DFT results

crystal; space group; functional; result; measured
Ge2Ga2Se5; R3m; HSE06 hybrid DFT; calculated bandgap energy 0.00 eV; -
TaCo2; Cmmm; GGA-PBEsol; volume per atom 12.3 Å³/atom; TaCo2 (Fd-3m): volume 12.59 Å³/atom (diffraction)